We ran DFT-PBEsol on AlGaBeSe₄ (I-4, #82) (biaxially strained by +1.6% in the (001) plane, cell otherwise fixed) and found that its E(ε) − E(0) is 3.774 meV per atom and its mean in-plane stress (negative in compression) is 1.663 GPa.
When AlGa₃PSb₃ (Cm, #8) is calculated with DFT-r2SCAN, the V/N is 26.6 Å^3/atom.
When Ti₄CN₃ (I4/mmm, #139) is calculated with DFT-r2SCAN, the ρ(300 K) is 15.9 μΩ-cm.
When Ga₂Ni₃Mn (P-3m1, #164) is calculated with DFT-r2SCAN, the D(E) averaged from about 0.2 eV below to about 0.2 eV above EF is 0.588 states/eV per atom, the spin polarization around the Fermi energy is -29.29 % and the maximum site-projected spin moment is 3.804 μ_B.
When GaPd₃Ca₂ (R-3m, #166) is calculated with DFT-r2SCAN, the phonon-limited basal-plane resistivity at room temperature is 20.56 μΩ-cm, the phonon contribution to the c-axis resistivity at room temperature is 10.18 μΩ-cm, the e-ph coupling constant is 0.292 and the electronic mean free path ℓ at room temperature is 10.98 nm.
We ran DFT-PBEsol on AlNiPdHf (F-43m, #216) and found that its softest optical mode frequency at q = 0 (negative if unstable) is 92.32 cm-1.
When WSSe (R3m, #160) (+1% (0001) biaxial strain) is calculated with GFN1-xTB (tight binding) (remark: doubtful: it relaxed to a cell whose proportions differ from the given one's by over 8%), the E(ε) − E(0) is 2.419 meV per atom and the mean in-plane stress (negative in compression) is 2.154 GPa.
When BiLi₂CsBr₆ (R-3, #148) is calculated with DFT-r2SCAN, the V/N is 37.3 Å^3/atom.
When HfTa₂Si₂C₅ (P3m1, #156) is calculated with DFT-r2SCAN, the softest optical mode frequency at q = 0 (negative if unstable) is 46.95 cm-1.
When Cu₉Au₂Al (P-3m1, #164) is calculated with WC (remark: doubtful: it includes the strain energy of another functional's geometry), the E_form is -0.06 eV atom⁻¹.
We ran DFT-HSE06 on ZnSrSi (P6₃/mmc, #194) and found that its E_form is -0.45 eV atom⁻¹.
We ran DFT-PBEsol on ZrScSi₄ (F-43m, #216) and found that its E_form is -0.38 eV atom⁻¹.
When Co₂NbB₂ (I4/mmm, #139) is calculated with DFT-r2SCAN, the V/N is 9.5 Å^3/atom.
When antifluorite lithium telluride is calculated with rev-vdW-DF2, the V/N is 22.7 Å^3/atom. Experimentally, it has a volume of 22.93 Å³/atom (diffraction).
We ran r²SCAN+D3(BJ) on SnI₃ (C2/m, #12) and found that its mean radius of the first coordination shell around the iodine site is 2.691 Å.
We ran DFT-r2SCAN on HgTl₂SiSe₄ (I-42m, #121) (sheared by +2.4% between the [110] and [001] axes) and found that its softest optical mode frequency at q = 0 (negative if unstable) is 20.94 cm-1.
We ran r²SCAN+rVV10 on WMo2O8 (P-3m1) (+3% biaxial strain in the (0001) plane, other dimensions held) (remark: doubtful) and found that its E(ε) − E(0) is 17.50 meV per atom.
When CaMg2H6 (P4/mmm) (+2.4% biaxial strain in the (110) plane) is calculated with DFT (LDA), the static dielectric constant ε0 is 14.0.
We ran r²SCAN+SOC on La₃SbBiAs (C2/c, #15) (at 1.5 GPa) and found that its D(E) averaged from about 0.4 eV below to about 0.4 eV above EF is 0.167 states/eV per atom.
When BiLaBa₂O₆ (R-3, #148) is calculated with DFT-PBEsol, the V/N is 16.8 Å^3/atom.
When V5Al (Cmmm) (at 10 GPa) is calculated with HISS, the calculated bandgap is 0.00 eV.
We ran DFT-r2SCAN on Ni₂YSiP (I4mm, #107) and found that its D(E) averaged from about 0.2 eV below to about 0.2 eV above EF is 0.408 states/eV per atom.
We ran DFT-r2SCAN on cadmium nitride (C2/m, #12) and found that its D(E) averaged from about 0.4 eV below to about 0.4 eV above EF is 0.075 states/eV per atom.
We ran PET-MAD-S 1.6 (machine-learned potential) on Ba2Cd2Au4ZnCu (C222) (on the lattice of Ba2Cd2Au4ZnAg) (remark: without LO-TO splitting) and found that its top zone-centre optical mode is 137 cm-1.